{"formula": "ZnGaAsS", "sg": "R3m", "case": "+2.25% biaxial strain in the (0001) plane", "xc": "HSE06", "calculated direct gap Eg,dir [eV]": 1.848}
{"formula": "Sc2TiN", "sg": "Immm", "xc": "SG4", "N(E) within ~0.2 eV of EF [states/eV per atom]": 0.833, "Fermi velocity averaged over the Fermi surface [10⁵ m/s]": 2.272}
{"formula": "MgCdZn2O4", "sg": "Cmmm, #65", "xc": "HSE06", "remark": "doubtful", "orientationally averaged effective hole mass (harmonic average) [m_0]": 0.805}
{"formula": "Li2O", "sg": "P42/mnm", "experiment": "Li2O (antifluorite, Fm-3m): highest zone-centre phonon 520 cm⁻¹ (powder, Raman spectroscopy)", "xc": "PBEsol", "remark": "without LO-TO splitting", "highest optical phonon frequency at Γ [1/cm]": 702}
{"formula": "Ba2SnPbO6", "sg": "C2/m", "xc": "HSEsol", "remark": "doubtful: the cell and its end members may not have kept one structure", "ΔH_mix relative to BaPbO3 (Imma) and BaSnO3 (Imma) [meV/atom]": 8.364}
{"formula": "SrMg4S2O3", "sg": "Cm, #8", "xc": "r²SCAN", "average ε∞": 3.734, "long-wavelength index of refraction (isotropic average)": 1.932}
{"formula": "CsRbLiRhBr6", "sg": "P3m1, #156", "xc": "r²SCAN", "calculated energy gap [eV]": 1.77}
{"formula": "LaBiO2Se", "sg": "I4mm, #107", "xc": "r²SCAN", "lowest optical-branch frequency at the BZ center (negative for an imaginary mode) [1/cm]": 62.54}